Computed values

Sr₂Mn₃Bi₂O₂ [#139], antiferromagnetic order between adjacent (100) planes; DFT (PBEsol); total magnetic moment per atom: 0.00 μB/atom
ordered SnTaS₀.₅Se₃.₅ [#156], under biaxial strain of +0.8% in the (0001) plane; HSE06+D3(BJ); theoretical bandgap: 0.00 eV
LiAuF₂ [#166]; QSGW; theoretical bandgap: 3.51 eV
TaHf₇N₄ [#156], under biaxial strain of -0.8% in the (0001) plane; DFT (r2SCAN); N(E) within ~0.4 eV of EF: 0.518 states/eV per atom; energy difference ΔE with respect to the unstrained lattice: 2.748 meV atom⁻¹; average in-plane stress (tensile positive): -3.537 GPa
Y₂Sc₂InN₅ [#12]; AM05; V/N: 12.8 Å^3/atom
Ba₂FeCoO₆ [#225]; DFT (PBEsol); ρ: 6.891 g/cm³; average nearest-neighbor distance ⟨dNN⟩: 2.090 angstrom; length of lattice vector a: 7.764 angstrom; average distance from the Fe site to its 6 nearest neighbors: 1.921 angstrom
CeZnMg [#194]; SevenNet-l3i5 (machine-learned potential); c44: 21.39 GPa; Poisson's ratio (Hill): 0.252; polycrystalline P-wave velocity: 3.655 km/s; speed of sound (shear waves, polycrystal): 2.104 km/s; Debye temperature from elastic constants: 245.5 K
MgHg3SeTe3 [P3m1]; PET-MAD-S 1.6 (machine-learned potential); bulk modulus B: 39 GPa
YRu₂Cd₃ [#191], P = 5 GPa; DFT (r2SCAN); volume change: -3.914 %
VNbCN [#12], P = 6 GPa; DFT (LDA); N(E) within ~0.2 eV of EF: 0.389 states/eV per atom
CuZrP₂ [#129]; AM05; formation energy per atom: -0.87 eV per atom
AlVNb2O8 [Cm], spins alternating (010) planes; DFT (r2SCAN); ρ: 4.422 g/cm³; average nearest-neighbor distance ⟨dNN⟩: 1.879 angstrom
Te₃As₄ [#166], ε_[0001] = +3%, uniaxial; BEEF-vdW; theoretical bandgap: 0.00 eV
HfFe4Pt [F-43m], spins parallel; DFT (LDA); total magnetic moment per atom: 1.28 μB/atom
LaRuC₂ [#76]; PBEsol+DMFT; long-time d-shell moment in the paramagnet (maximum over sites): 0.130 μB; largest instantaneous d-electron local moment: 1.544 μB; ratio of the quasiparticle effective mass to the band mass: 1.134
PbZn₇O₈ [#156], under biaxial strain of +4.5% in the (0001) plane; MS1; theoretical direct band gap: 2.158 eV
FrCsAu₆Se₄ [#12]; DFT (PBEsol) (remark: doubtful); electron effective mass: 0.32 m_e
NbTaCo3Ir [R3m]; hybrid DFT (HSE06) (remark: doubtful; without LO-TO splitting); maximum zone-center phonon frequency (no LO-TO splitting): 381 cm^-1
MnO [#8], P = 2 GPa; PET-OMat-S (machine-learned potential) (remark: doubtful); V/N: 14.0 Å^3/atom [experimental value: MnO (Fm-3m) at ambient pressure: volume = 10.99 Å³/atom (diffraction)]
Ti₂V₂Si₂C [#8], P = 12 GPa; MS1; N(E) within ~0.2 eV of EF: 0.577 states/eV per atom
ordered In₀.₄Ga₀.₆P₀.₈As₀.₂ [#8]; MACE-MPA-0 (machine-learned potential); VRH shear modulus G: 34.98 GPa; Hill-averaged Young's modulus: 90.14 GPa; Poisson's ratio (Hill): 0.289; Vickers hardness HV from an empirical formula: 5.281 GPa; polycrystalline P-wave velocity: 5.126 km/s; speed of sound (shear waves, polycrystal): 2.795 km/s
MgHg₂STe₂ [#8]; hybrid DFT (HSE06); length of lattice vector a: 14.75 angstrom; unit cell dimension b: 4.478 angstrom; unit-cell parameter c: 6.250 angstrom; ρ: 6.318 g/cm³; average nearest-neighbor distance ⟨dNN⟩: 2.612 angstrom; conventional unit cell angle β: 114.9 deg
B6NP5 [Pmm2], +1.5% biaxial strain in the (001) plane; DFT (PBEsol); V/N: 10.8 Å^3/atom
ordered Sn₀.₆₂₅Ge₀.₃₇₅O [#99], under biaxial strain of -2.4% in the (001) plane; HSE06@PBE; theoretical direct band gap: 2.235 eV
MgVF6 [C2/m], +1% biaxial strain in the (100) plane; HISS; theoretical bandgap: 3.80 eV
ordered Mg₀.₇₅Hg₀.₂₅Te₀.₂₅Se₀.₇₅ [#160]; DFT (PBEsol); V/N: 28.4 Å^3/atom
ordered K₁.₅Rb₁.₅H₂Br [#5]; hybrid DFT (HSE06); ρ: 2.407 g/cm³; average nearest-neighbor distance ⟨dNN⟩: 2.970 angstrom; length of lattice vector a: 7.729 angstrom; unit cell dimension b: 13.29 angstrom; unit-cell parameter c: 7.725 angstrom; conventional unit cell angle β: 110.9 deg
MgSc2Ir [P4/mmm], -0.5% biaxial strain in the (110) plane; DFT (PBEsol); V/N: 19.8 Å^3/atom
LaFBr₂ [#160], at the lattice parameters of LaFI₂; rev-vdW-DF2; hole effective mass mh* harmonically averaged over directions: 2.046 m_e
Mn2Fe3AlS8 [R-3m]; PET-OMat-S (machine-learned potential); formation energy per atom: -0.53 eV per atom
Ti₂CoPtSi₂ [#160], at the lattice parameters of Ti₂CoNiSi₂; DFT (PBEsol); N(E) within ~0.2 eV of EF: 0.554 states/eV per atom; VRH shear modulus G: 47.48 GPa; Hill-averaged Young's modulus: 133.3 GPa; c11: 290.5 GPa; c12: 189.4 GPa; c13: 199.9 GPa
ordered Hg₀.₂Zn₀.₈S [#82]; Stillinger-Weber (force field) (remark: without LO-TO splitting); maximum zone-center phonon frequency (no LO-TO splitting): 463 cm^-1